Crystal & Symmetry & Case & Theory & Remark & Result & lab value \\
\hline
barium strontium niobium oxide (Ba3SrNb2O9) & P-3m1 & - & r2SCAN & - & volume per atom 15.7 Å^3/atom & Ba3SrNb2O9 (P63/mmc): volume 16.33 Å³/atom (diffraction) \\
χ-Co3W & - & molybdenum-for-cobalt substitution, 1 in 18 & r²SCAN+rVV10 & - & density of electronic states g(E) within roughly 0.4 eV on either side of the Fermi level 0.667 states/eV per atom; spin polarization near the Fermi level -11.57 %; total spin moment per cell 10.19 Bohr magnetons; largest local spin magnetic moment μ_spin 1.025 Bohr magnetons & - \\
tin platinum oxide (SnPtO4) & I41md & - & LDA & - & calculated largest energy gap near the Fermi level 0.727 eV; calculated HOMO-LUMO gap 0.727 eV & - \\
B1 ZnO & - & zirconium-for-zinc substitution, 1 in 27 & mBEEF & doubtful: it includes the strain energy of another functional's geometry & substitution energy E_sub -1.88 eV & - \\
HfRu3C & Pm-3m & P substituting for C, 1 in 8 & rMS-RPBEl & doubtful: it includes the strain energy of another functional's geometry & substitution energy E_sub 1.26 eV & - \\
scandium hafnium nitride (ScHfN) & P3m1 & neutral hafnium-site vacancy, 27-atom cell, from the pure elements & PET-OMAD-S (machine-learned potential) & - & defect formation enthalpy ΔHf 3.08 eV & - \\
Mg3ZrPt2 & Pmc21 & (110) surface, 11.2 Å film & r2SCAN & - & density of electronic states g(E) within roughly 0.2 eV on either side of the Fermi level 0.558 states/eV per atom & - \\
titanium vanadium oxide (TiVO3) & R32 & - & HISS & not the ground state & largest local spin magnetic moment μ_spin 1.942 Bohr magnetons & - \\